Within PBEsol, a sheet of Sn2Pt2Se5S3 (remark: doubtful) is found to have an electron band mass of 0.79 m₀.

Within HSE06@PBE, the (110) facet of gallium(III) phosphide (15.6 Å film) is found to have a calculated band gap of 1.82 eV. In the lab, bulk GaP (F-43m) shows a band gap of 2.26 eV (approximate).

Within PBEsol, the (110) facet of manganese platinum antimonide MnPtSb (#216) (10.9 Å film) is found to have a D(E) averaged from about 0.2 eV below to about 0.2 eV above E$_{F}$ of 0.371 states/eV per atom, a spin polarisation near the Fermi level of 53.71 % and a maximum site-projected spin moment of 3.909 μB.

The (100) surface of rammelsbergite (NiAs2) (Pnnm) (4.7 Å film) was studied in LDA (remark: doubtful), where its D(E) averaged from about 0.2 eV below to about 0.2 eV above E$_{F}$ equals 0.576 states/eV per atom.

Within r2SCAN+D3(BJ), a neutral Mo-on-Nb antisite in NbMoSe4 (P-6m2) (24-atom cell, from the pure elements) is found to have a formation enthalpy of 0.60 eV.

The (100) surface of Ga2NP (Pmn21) (5.2 Å film) was studied in PW91, where its E$_{vac}$ − E$_{VBM}$ equals 5.61 eV.

CdBiS2Br (C2/m) was studied in HSE03, where its calculated largest spacing between adjacent energy levels near the Fermi level equals 2.426 eV and its calculated energy separation between the highest filled and lowest empty states equals 2.426 eV.

Within HSE06@PBE, the (10$\bar{1}$0) facet of wurtzite zinc telluride (14.8 Å film) is found to have an E$_{vac}$ − E$_{VBM}$ of 5.60 eV. Experimentally, ZnTe (phase not stated) has an ionisation energy of 5.76 eV (photothreshold).

Within r²SCAN, the (010) facet of scandium zirconium gallium germanide ScZrGa$_{2}$Ge$_{2}$ (#38) (7.7 Å film) is found to have an E$_{vac}$ − E$_{F}$ of 4.11 eV.

The (0001) facet of alpha-quartz germanium oxide (#154) (7.6 Å film) was studied in r2SCAN+D3(BJ), where its E$_{vac}$ − E$_{VBM}$ equals 8.64 eV.

the K-Ag compound KAg (#123) was studied in r2SCAN+D4, where its D(E) averaged from about 0.4 eV below to about 0.4 eV above E$_{F}$ equals 0.159 states/eV per atom.

Within PBEsol, the (110) facet of scandium indium nitride ScInN$_{2}$ (#123) (4.6 Å film) is found to have an E$_{vac}$ − E$_{VBM}$ of 3.85 eV.

The (11$\bar{2}$0) facet of lanthanum nickel silicide LaNi$_{2}$Si (#166) (6.0 Å film) was studied in PBEsol, where its E$_{vac}$ − E$_{F}$ equals 3.72 eV.

Br3 Cs1 I3 K1 S1 (#160) was studied in LDA, where its volume per atom equals 33.4 A^3/atom.

Within revPBE+D3(BJ), Rb2AgInBr6 (Fm-3m) is found to have a volume per atom of 33.3 A^3/atom.

A 2D form of beta-tellurium dioxide (#61) (2 layers) was studied in r²SCAN, where its directional harmonic mean hole mass ⟨1/m$_{h}$*⟩⁻¹ equals 0.574 m₀.

a (100)-oriented TiZnTe4 surface (P2/m) (17.7 Å thick) was studied in PBEsol, where its D(E) averaged from about 0.2 eV below to about 0.2 eV above E$_{F}$ equals 0.532 states/eV per atom.

the silver telluride AgTe$_{3}$ (#229) was studied in r²SCAN, where its lattice parameter a equals 6.111 Å, its density equals 7.140 g/cm³, its average nearest-neighbor distance ⟨d$_{NN}$⟩ equals 3.056 Å and its Te–neighbour distance averaged over the 6 closest atoms equals 3.056 Å.

Within GFN1-xTB (tight binding), luzonite-type InGa$_{3}$P$_{4}$ is found to have a volume per atom of 23.1 A^3/atom.

Within PBEsol, Na$_{\mathrm{Zr}}$ in Hf-Zr compound HfZr$_{3}$ (#194) (8.33% Na) is found to have a D(E) averaged from about 0.4 eV below to about 0.4 eV above E$_{F}$ of 1.007 states/eV per atom.

The (100) surface of Si2CGe (Pmn21) (8.6 Å film) was studied in PET-OMat-S (machine-learned potential), where its specific surface energy equals 1.03 J m-2.

A 2D form of Pt3 Se4 Te2 (#156) (1 layer) was studied in LDA (remark: doubtful), where its E$_{vac}$ − E$_{F}$ equals 5.33 eV.

Mg2 N4 Si1 Sn1 (#82) was studied in HSE06, where its calculated band gap equals 3.40 eV.

A 2D form of Mo1 Se1 Te1 was studied in PBE (remark: doubtful), where its electron affinity equals 4.23 eV.

The (010) surface of Ge2Sb2Te5 (Cm) (12.2 Å film) was studied in HSE06, where its calculated band gap equals 0.77 eV. In the lab, bulk Ge2Sb2Te5 (alloy, P-3m1) shows an optical gap of 0.5 eV (optical absorption edge).

Within HSE06, the tungsten molybdenum sulfide WMoS$_{4}$ (#164) is found to have a calculated largest spacing between adjacent energy levels near the Fermi level of 1.285 eV and a calculated energy separation between the highest filled and lowest empty states of 1.285 eV. Measurements on WMoS4 (alloy, P63/mmc) find a band gap of 1.4 eV (photoluminescence at ambient conditions).

Within bond-order (force field), Cd5 Se1 Te4 (#160) is found to have a volume per atom of 32.7 A^3/atom.

Within PBE, magnesium chromate (#63) (remark: doubtful: it includes the strain energy of another functional's geometry) is found to have a formation enthalpy of -2.07 eV per atom. When MgCrO4 (phase not stated) is measured, the formation enthalpy is -321.1 kcal/mol (298 K).

Within PET-MAD-S 1.6 (machine-learned potential), the gallium aluminum sulfide GaAlS$_{3}$ (#12) is found to have a lowest zone-center optical phonon frequency (negative if imaginary) of -31.72 cm⁻¹.

The (001) facet of magnesium zinc oxide MgZnO$_{2}$ (#141) (8.6 Å film) was studied in HSE06@PBE, where its calculated minimum vertical band gap equals 4.131 eV. In the lab, MgZnO2 (alloy, P63mc) shows a band gap of 4.5 eV (film).

Within PBEsol, the (110) facet of Co-Pt-Al compound Co$_{2}$PtAl (#47) (8.5 Å film) is found to have a D(E) averaged from about 0.2 eV below to about 0.2 eV above E$_{F}$ of 1.305 states/eV per atom, a spin polarisation near the Fermi level of -65.31 % and a maximum site-projected spin moment of 1.464 μB.

Within PET-OMat-S (machine-learned potential), the cobalt nickel ruthenium silicide Co$_{2}$NiRuSi$_{8}$ (#139) is found to have a Hill-averaged shear modulus G$_{H}$ of 53.88 GPa, a polycrystalline Young's modulus (Hill) of 145.3 GPa, a max. Γ phonon freq. (computed cell) of 387.2 cm⁻¹ and a mixing energy relative to CoNiSi$_{4}$ and CoRuSi$_{4}$ in the P4/mmm structure of -2.417 meV per atom.